Formula, Symmetry, System, observed, Theory, Result
wurtzite CuCl, P63mc, +2% uniaxial strain along [1-100], unstrained CuCl (F-43m): band gap 3.3 eV, GFN1-xTB (tight binding), calculated band gap Eg 1.78 eV
CuAgCr2Ti2S8, #44, -, -, r²SCAN, maximum site-projected spin moment 2.999 Bohr magnetons
ordered MoS1.5Se0.5, #11, uniaxially strained by +1% along [010], -, PBE+D3(BJ), hole conductivity effective mass (directional harmonic mean) 0.775 m_e; energy relative to the unstrained structure 1.010 meV atom⁻¹; uniaxial stress (tension positive) 1.962 GPa
GeBi4Te7, #164, under 2 GPa pressure, "GeBi4Te7 (P-3m1) at ambient pressure: band gap 0.21 eV (powder, temperature dependence of resistivity in the intrinsic region)", r²SCAN, calculated band gap Eg 0.46 eV